| crystal | space group | experimental value | theory | result |
|---|---|---|---|---|
| MnHfO4 | No. 13 | - | HSE06 hybrid DFT | electronic dielectric constant 5.89; refr. index 2.43; Δn 0.194; sub-bandgap reflectance 0.173; high-frequency polarizability α_∞ 9.10 Å³ per formula unit |
| HoNiSb | No. 216 | - | HSE06 hybrid DFT | electronic dielectric constant 15.1; refr. index 3.89; Δn 0.000; sub-bandgap reflectance 0.349; high-frequency polarizability α_∞ 12.2 Å³ per formula unit |
| Rb2CdP2O7 | No. 14 | - | r2SCAN meta-GGA | electronic dielectric constant 2.38; lattice contribution to the static dielectric constant 3.48; refr. index 1.54; Δn 0.031; sub-bandgap reflectance 0.046; high-frequency polarizability α_∞ 15.7 Å³ per formula unit |
| IrPS | P213 | - | HSE06 hybrid DFT | electronic dielectric constant 11.9; refr. index 3.45; Δn 0.000; sub-bandgap reflectance 0.303; high-frequency polarizability α_∞ 8.52 Å³ per formula unit |
| ZnIn2Se4 | No. 111 | ZnIn2Se4 (I-4): electronic permittivity 6.84 (film, nanostructure, transmittance and reflectance) | r2SCAN and r2SCAN+rVV10 | electronic dielectric constant 6.90; lattice contribution to the static dielectric constant 3.60; refr. index 2.63; Δn 0.006; sub-bandgap reflectance 0.201; high-frequency polarizability α_∞ 29.7 Å³ per formula unit |
| Sm2MnTiO6 | P21/c | - | HSE06 hybrid DFT | electronic dielectric constant 4.71; refr. index 2.17; Δn 0.051; sub-bandgap reflectance 0.136; high-frequency polarizability α_∞ 16.1 Å³ per formula unit |
| Ag2Mn3(P2O7)2 | No. 2 | - | r2SCAN+U and HSE06 | electronic dielectric constant 3.06; lattice contribution to the static dielectric constant 5.71; refr. index 1.75; Δn 0.017; sub-bandgap reflectance 0.074; high-frequency polarizability α_∞ 26.6 Å³ per formula unit |
| Pr3SbO7 | Cmcm | - | HSE06 hybrid DFT | electronic dielectric constant 3.95; refr. index 1.99; Δn 0.026; sub-bandgap reflectance 0.109; high-frequency polarizability α_∞ 19.2 Å³ per formula unit |
| La3UO6Cl3 | No. 176 | - | r2SCAN meta-GGA | electronic dielectric constant 4.62; lattice contribution to the static dielectric constant 16.5; refr. index 2.15; Δn 0.055; sub-bandgap reflectance 0.133; high-frequency polarizability α_∞ 29.1 Å³ per formula unit |
| Rb3V2Br9 | No. 194 | - | r2SCAN+U+rVV10 and HSE06 | electronic dielectric constant 3.45; lattice contribution to the static dielectric constant 3.47; refr. index 1.86; Δn 0.010; sub-bandgap reflectance 0.090; high-frequency polarizability α_∞ 46.3 Å³ per formula unit |
| Bi4FeAl7O18 | P2 | - | r2SCAN+U and HSE06 | electronic dielectric constant 3.94; lattice contribution to the static dielectric constant 9.22; refr. index 1.99; Δn 0.070; sub-bandgap reflectance 0.109; high-frequency polarizability α_∞ 43.2 Å³ per formula unit |
| AgSb2O6 | No. 12 | - | PBEsol+U | electronic dielectric constant 9.45; lattice contribution to the static dielectric constant 6.30; refr. index 3.07; Δn 1.067; sub-bandgap reflectance 0.259; high-frequency polarizability α_∞ 20.4 Å³ per formula unit |
| AlSiP3 | No. 62 | - | r2SCAN meta-GGA | electronic dielectric constant 12.0; lattice contribution to the static dielectric constant 5.44; refr. index 3.46; Δn 0.121; sub-bandgap reflectance 0.304; high-frequency polarizability α_∞ 16.7 Å³ per formula unit |
| LiMnP3O9 | No. 19 | - | HSE06 hybrid DFT | electronic dielectric constant 2.60; refr. index 1.61; Δn 0.011; sub-bandgap reflectance 0.055; high-frequency polarizability α_∞ 13.4 Å³ per formula unit |
| Rb2PtC2 | No. 164 | - | HSE06 hybrid DFT | electronic dielectric constant 5.29; refr. index 2.30; Δn 1.290; sub-bandgap reflectance 0.155; high-frequency polarizability α_∞ 18.4 Å³ per formula unit |
| K2TcI6 | P21/c | - | HSE06 hybrid DFT | electronic dielectric constant 4.74; refr. index 2.18; Δn 0.005; sub-bandgap reflectance 0.137; high-frequency polarizability α_∞ 45.5 Å³ per formula unit |